DFT results

| crystal | symmetry | system | functional | remark | result | experimental value |
|---|---|---|---|---|---|---|
| Sc3GaAl2N6 | Cm | +0.8% uniaxial strain along [001] | BLYP | - | calculated direct band gap 2.931 eV | - |
| BiO₄Sc | Cmmm, orthorhombic | biaxial ε_∥ = -0.5%, (010) plane | PBEsol | - | calculated direct band gap 0.249 eV | - |
| tetragonal CaTiO3 | I4/mcm | +0.75% uniaxial strain along [110] | HSE06 | - | calculated direct band gap 3.832 eV; strain energy 0.576 meV atom⁻¹; stress along the uniaxial loading direction (positive for tension) 2.175 GPa | unstrained CaTiO3 (orthorhombic perovskite, Pnma): smallest direct gap = 3.5 eV (Gamma-Gamma, approximate) |
| AsK₂PSi | Ima2, orthorhombic | -2.4% strain applied along the [001] axis | GLLB-SC | - | calculated direct band gap 3.036 eV | - |
| MoO₈V₂ | C2/m, monoclinic | pressure: 4 GPa | r2SCAN+SOC | doubtful: the gap is so narrow that the bands may be crossed or inverted | calculated direct band gap 1.127 eV | - |
| lonsdaleite (C) | P6₃/mmc, hexagonal | - | GW (G₀W₀@PBE) | - | calculated direct band gap 6.714 eV | C (Fd-3m): smallest direct gap = 7.3 eV (ultraviolet reflectance with Kramers-Kronig analysis) |
| SbBiTe3 | C2/m | - | r2SCAN+D3(BJ) | - | calculated direct band gap 0.466 eV | - |
| GaHSiSr | P3m1, trigonal | biaxial ε_∥ = +2.4%, (101̄0) plane | HSE06 | - | calculated direct band gap 1.594 eV; strain energy 7.357 meV atom⁻¹; average of the two in-plane principal stresses (tension taken as positive) 2.556 GPa | - |
| AlAsGa₅P₅ | P3m1, trigonal | - | HSE06 | - | calculated direct band gap 1.929 eV | - |
| O₈ScSe₂Tl | P3̄m1, trigonal | - | PBEsol | - | calculated direct band gap 3.583 eV | - |
| Cr₂HgO₄ | I4₁/amd, tetragonal | -3% biaxial (100) strain at constant perpendicular cell length | LDA | - | calculated direct band gap 0.582 eV | - |
| Ga₂N₅Sc₂Y | I4/mmm, tetragonal | - | HSE06 | - | calculated direct band gap 1.266 eV | - |
| C₃Y₄ | I4̄3d, cubic | pressure: 4.5 GPa | r²SCAN | - | calculated direct band gap 0.620 eV | - |
| RuBi4Br2 | I4/m | - | HSE06+D3 | - | calculated direct band gap 1.247 eV | - |
| In5Ga3P4As4 | Cm | - | vdW-DF | - | calculated direct band gap 0.357 eV | - |
| BaCu₂O₂ | I4₁/amd, tetragonal | - | evGW0@r2SCAN | - | calculated direct band gap 2.164 eV | - |